Simulation summary

r2SCANh run on Bi2MoO6 [P21/c] finished: calculated electronic band gap = 3.72 eV [experiment: Bi2MoO6 (Pca21): band gap 2.7 eV (approximate value)]
rVV10 run on zero-dimensional perovskite Cs₄PbBr₆ [R3̄c, #167] finished: calculated electronic band gap = 3.66 eV [experiment: optical gap 3.9 eV (Pb2+ A-band transition energy)]
r2SCAN, corrected for spin-orbit coupling run on Pb₃BiV₃O₁₂ [Cc, #9] finished: calculated electronic band gap = 2.65 eV
HSE06+D3 run on BaMnO₃ [P6₃mc, #186] finished: calculated electronic band gap = 4.01 eV
B3LYP run on RbBiGeS₄ [P2₁/c, #14], r2SCAN+rVV10 optimized structure finished: calculated electronic band gap = 2.99 eV [experiment: RbBiGeS4 (monoclinic): band gap 2.23 eV]
rVV10 run on Os₂Si₃ [Pbcn, #60] finished: calculated electronic band gap = 0.83 eV [experiment: band gap 2.3 eV (orthorhombic)]
DFT-PBEsol run on almandine (Fe₃Al₂Si₃O₁₂) finished: calculated electronic band gap = 0.00 eV
SCAN run on rocksalt DyAs (remark: 4f levels left out) finished: calculated electronic band gap = 0.00 eV